PdAu in R-3m, (10-10) biaxial strain, ε = +2.4% by PBEsol → near-Fermi-level density of states (DOS, window half-width ≈ 0.2 eV) 0.650 states/eV per atom, mean Fermi speed 5.131 10⁵ m/s, E_strained − E_unstrained 10.85 meV/atom, mean in-plane stress σ_∥ (positive = tensile) 4.791 GPa
TiSn2PtS8 in P2/m, -0.75% uniaxial strain along [100] by optB88-vdW → theoretical electronic band gap 0.00 eV
CaMnN₂ in P6₃/mmc, ferromagnetic by LDA → net magnetic moment μ 0.71 μ_B/atom
SrZrO3 in Pnma by PBE (remark: doubtful: it includes the strain energy of another functional's geometry) → ΔH_f -3.31 eV/atom [experiment: formation enthalpy -422.6 kcal/mol (298 K)]
bcc iron in Im-3m by SevenNet-l3i5 (machine-learned potential) → volume per atom 11.5 Å3/atom [experiment: volume 11.78 Å³/atom (diffraction)]
La2NiSnO6 in Fm-3m, at 10 GPa by r2SCAN → net magnetic moment μ 0.20 μ_B/atom
ZrTi3O8 in Cm, +0.8% biaxial strain in the (100) plane by LDA → conduction-band effective mass 2.06 m₀
Ba₂LaFe₃O₉ in P-3m1, +1% [11-20] uniaxial strain by LDA → net magnetic moment μ 0.63 μ_B/atom
Bi₂Sb₂P₃I₃ in Cm, (001)-plane biaxial strain: +1%, cell clamped out of plane by PBE+D3(BJ) → near-Fermi-level density of states (DOS, window half-width ≈ 0.2 eV) 0.339 states/eV per atom, E_strained − E_unstrained 1.281 meV/atom, mean in-plane stress σ_∥ (positive = tensile) 0.680 GPa
BaSrZr₂O₆ in P4/mmm, (110) biaxial strain, ε = -2.4% by rigid-ion Morse (force field) → E_strained − E_unstrained 19.15 meV/atom, mean in-plane stress σ_∥ (positive = tensile) -9.156 GPa
hafnium diselenide, nanosheet by PBE → VBM depth below vacuum 5.75 eV
RuPd4AlI2, sheet by PBE → near-Fermi-level density of states (DOS, window half-width ≈ 0.2 eV) 0.880 states/eV per atom
CaCd2As2 in P-3m1 by MACE-MPA-0 (machine-learned potential) → lowest optical-branch frequency at the BZ center (negative for an imaginary mode) 60.73 cm-1
HgZnSb in P4/nmm by PBE → theoretical electronic band gap 0.00 eV
manganese(II) oxide in I-4m2, (001) biaxial strain, ε = -1.5% by PBE+U → highest spin moment of any atom 4.414 μB [experiment: unstrained MnO (Fm-3m): ordered moment 4.8 μB (for Mn)]
MnCoBi in Pnma by r2SCAN+rVV10 → net magnetic moment μ 1.68 μ_B/atom